a Pourbaix diagram (r²SCAN, with tabulated energies of ions and oxides) predicts that La3Sb2Se3 in P4/nmm (pH: 7) has a driving force to decompose in water at pH 7 and 0 V of 0.65 eV per atom, a share of its atoms other than O and H that dissolve or leave as gas at pH 7 and 0 V of 38 % and a volume of the solids with oxygen that it turns into at pH 7 and 0 V, over its own of 0.0.
a Pourbaix diagram (r²SCAN, with tabulated energies of ions and oxides) gives filled skutterudite ThFe4P12 (pH: 7) a driving force to decompose in water at pH 7 and 0 V of 1.77 eV per atom, a share of its atoms other than O and H that dissolve or leave as gas at pH 7 and 0 V of 94 % and a volume of the solids with oxygen that it turns into at pH 7 and 0 V, over its own of 0.2.